SevenNet-l3i5 (machine-learned potential) gives Sc2ZrSiO7 (Cm) an E_form of -3.23 eV atom⁻¹.
In the lab, CaZn2Sb2 (P-3m1) shows a band gap of 0.26 eV (polycrystal, thermal gap from the Seebeck maximum). r²SCAN predicts that CaZn2Sb2 (P-3m1) (remark: doubtful: the gap is so narrow that the bands may be crossed or inverted) has a calculated band gap of 0.12 eV.
GGA-PBE predicts that RuCo2NiSi8 (R3m) (-1% uniaxial strain along [1-100]) has a unit cell dimension c of 38.69 Å, a volumetric mass density of 5.166 g/cc, a mean NN distance of 2.313 Å, a shortest Ni nearest-neighbour distance of 2.333 Å, a longest Ni–X distance (X = first-shell neighbor) of 2.379 Å and an average lateral strain of 0.381 %.
GGA-PBEsol gives PdNiSi (F-43m) a volume of 14.1 Å^3/atom.
r²SCAN gives Ba2SrSn3O9 (Pm) (constrained to the Ba2SrTi3O9 lattice) a calculated lowest direct band-gap energy E_dir of 3.113 eV.
r²SCAN+rVV10 predicts that Ge4S2TeSe (Pm) has a calculated band gap of 0.85 eV.
Experimentally, unstrained Al2O3 (α (sapphire), R-3c) has a band gap of 8.8 eV. GGA-PBE predicts that Al2O3 (Pna21) (+2% biaxial strain in the (001) plane) has a calculated band gap of 4.77 eV.
GGA-PBEsol predicts that HfCoNi2Si4 (Pm) (at 20 GPa) has a volume of 11.6 Å^3/atom.
SevenNet-0 (machine-learned potential) gives InScN2 (P3m1) a VRH shear modulus G of 43.41 GPa, a VRH Young's modulus of 117.4 GPa, a C11 of 201.8 GPa, a C12 of 111.6 GPa, a C13 of 105.7 GPa and a C33 of 154.9 GPa.
Experimentally, FePd (P4/mmm) has an ordered moment of 2.9 μB (for Fe, neutron diffraction). revPBE predicts that iron palladium (R-3m) has a DOS within ~0.2 eV of EF of 0.905 states/eV per atom, an average vF of 3.731 10⁵ m/s, a spin polarisation in the vicinity of the Fermi level of -68.85 % and a maximum atom-resolved spin moment of 2.985 Bohr magnetons.
PBEsol0 gives GaScO3 (R32) (constrained to the GaAlO3 lattice) a calculated lowest direct band-gap energy E_dir of 7.501 eV.
MACE-MPA-0 (machine-learned potential) predicts that Ru2NiSi6 (Immm) has a VRH shear modulus G of 41.74 GPa and a VRH Young's modulus of 116.0 GPa.